| formula | symmetry | case | functional | remark | highest optical phonon frequency at Γ [1/cm] | experiment |
|---|---|---|---|---|---|---|
| MoTlOCl4 | C2 | +0.75% biaxial strain in the (100) plane | rVV10 | without LO-TO splitting | 844 | - |
| Cd4SnTe5 | I4/mmm | - | rev-vdW-DF2 | without LO-TO splitting | 119 | - |
| SbNS2Cl6 | Immm | P = 2 GPa | r2SCAN+D3(BJ) | without LO-TO splitting | 1557 | - |
| MgNi3S4 | P-43m | shear strain of +1.5% between the [001] and [110] directions | r2SCAN | without LO-TO splitting | 466 | - |
| Zr4GaGeC2 | P-6m2 | - | HSE03 | without LO-TO splitting | 578 | - |
| B3As2Sb | I-4m2 | - | r2SCAN | without LO-TO splitting | 695 | - |
| Na2TiTeO6 | R3 | -1.6% biaxial strain parallel to (0001) | r2SCAN | without LO-TO splitting | 719 | - |
| NiAu | P4/nmm | P = 8 GPa | PBEsol | without LO-TO splitting | 258 | - |
| infinite-layer SrCuO2 | P4/mmm | - | r2SCAN | without LO-TO splitting | 515 | SrCuO2 (Cmcm): highest zone-centre phonon = 580 cm⁻¹ (single crystal, polarized far-infrared reflectivity fit) |
| Cu3GaS4 | I-42m | - | PBEsol | without LO-TO splitting | 345 | - |
| MgTl2SeSTe2 | P1 | - | PBEsol | without LO-TO splitting | 315 | - |
| ZrGeO4 (zirconium germanate) | Cmmm | - | LDA | without LO-TO splitting | 801 | ZrGeO4 (I41/a): highest zone-centre phonon = 802 cm⁻¹ (powder, Raman spectroscopy) |
| TaNbMoP3 | R3 | - | PET-MAD-S 1.6 (machine-learned potential) | without LO-TO splitting | 362 | - |
| CdIn2GeSbAs3 | Cm | uniaxial [010] strain of +1.5%, laterally clamped | SevenNet-l3i5 (machine-learned potential) | without LO-TO splitting | 218 | - |
| Pb2In2O5 | P4/mmm | on the lattice of Ba2In2O5 | PBEsol | without LO-TO splitting | 651 | - |
| Ta2W3C5 | Amm2 | - | MACE-MPA-0 (machine-learned potential) | without LO-TO splitting | 620 | - |
| TiN | P-62m | on the lattice of TiO | HSE06 | without LO-TO splitting | 795 | - |
| In2Ti2O7 | C2/m | - | HSE06 | without LO-TO splitting | 893 | - |
| Y2In2Se | R-3m | - | PBEsol | without LO-TO splitting | 202 | - |
| Sn3Si3N8 | R-3m | - | PBEsol | without LO-TO splitting | 849 | - |
| Ti3InN | Pm-3m | (001) in-plane biaxial strain of +2%, no out-of-plane cell relaxation | r2SCAN | without LO-TO splitting | 549 | - |
| 4H-zinc sulfide | P6_3mc | uniaxial [11-20] strain of -1.2% | r2SCAN | without LO-TO splitting | 342 | unstrained ZnS (F-43m): highest zone-centre phonon = 277.5 cm⁻¹ (16 K, Raman scattering) |
| Nb4GePN2 | P-6m2 | - | PET-OMat-S (machine-learned potential) | without LO-TO splitting | 470 | - |
| In4P3Bi | Amm2 | - | GFN1-xTB (tight binding) | without LO-TO splitting | 301 | - |
| CaPbC4N4S4 | C2 | - | HSE06 | without LO-TO splitting | 2152 | - |
| In4AsPBi2 | I-4 | (001) in-plane biaxial strain of +1.5%, no out-of-plane cell relaxation | r2SCAN | without LO-TO splitting | 279 | - |
| InAl3P2As2 | Amm2 | - | r2SCAN | without LO-TO splitting | 408 | - |
| ZnLaSn | P4/nmm | - | MACE-MPA-0 (machine-learned potential) | without LO-TO splitting | 153 | - |
| GaAl2P3 | I-4m2 | P = 1 GPa | r2SCAN | without LO-TO splitting | 465 | - |
| Nb5Mo3 | P4/mmm | - | HSE12s | without LO-TO splitting | 259 | - |
| Ti2Rh | I4/mmm | - | AM05 | without LO-TO splitting | 349 | - |
| Te (tellurium) | R-3 | - | PBEsol | doubtful: it relaxed to a cell whose proportions differ from the given one's by over 8%; without LO-TO splitting | 124 | Te (hexagonal (trigonal) tellurium, P3121): highest zone-centre phonon = 141.1 cm⁻¹ (Raman) |